Calculated properties

PBEsol gives AuSi4 in #68 (external pressure of 5 GPa) a D(EF) of 0.397 states/eV per atom.
PBEsol gives YRh2Si2 in #139 (external pressure of 4 GPa) (remark: without LO-TO splitting) a top zone-centre optical mode of 484 cm⁻¹.
GFN1-xTB (tight binding) gives SnSi5 in P3m1 (on the lattice of GeSi5) a compression modulus of 100 GPa.
In experiments on unstrained BaZnOS (Cmcm), the volume is 19.47 Å³/atom (240 K, diffraction). LDA gives barium zinc oxysulfide in #63 (uniaxially strained by -1% along [100]) a mean atomic volume of 18.4 A^3/atom.
rigid-ion Morse (force field) gives MgZnO2 in #12 a mean atomic volume of 9.3 A^3/atom.
optB88-vdW predicts that MnCuAl4 in #97 has a magnetization M of 0.18 μ_B/atom.
LDA gives Mg6SSe4Te in P3m1 (remark: doubtful: it includes the strain energy of another functional's geometry) a ΔEf of -1.19 eV/atom.
PBEsol predicts that hafnium(IV) silicate in #187 ((10-10) biaxial strain, ε = -1%) has an elastic strain energy of 1.584 meV/atom and a direction-averaged in-plane stress σip (positive for tension) of -1.086 GPa.
LDA gives yttrium monoaluminate in #167 (ε_biax = +2% in the (0001) plane, all other strains zero) a calculated energy gap of 4.89 eV.
PBE+D3(BJ) predicts that CdSnS2 in R3m (-1.5% uniaxial strain along [1-100]) has a mean transverse strain ε_trans of 0.548 %.
LDA predicts that Cd2Zn3SeTe4 in R3m (-0.8% uniaxial strain along [1-100]) has an average electron effective mass of 0.06 m₀.
PET-OMat-S (machine-learned potential) predicts that NiBe3 in #221 has a shear modulus (VRH average) of 78.38 GPa, a Hill Young's modulus EH of 203.1 GPa, an elastic stiffness c11 of 195.3 GPa, an elastic stiffness c12 of 150.9 GPa, an elastic stiffness c44 of 169.3 GPa and a polycrystalline Poisson's ratio ν (Hill average) of 0.296.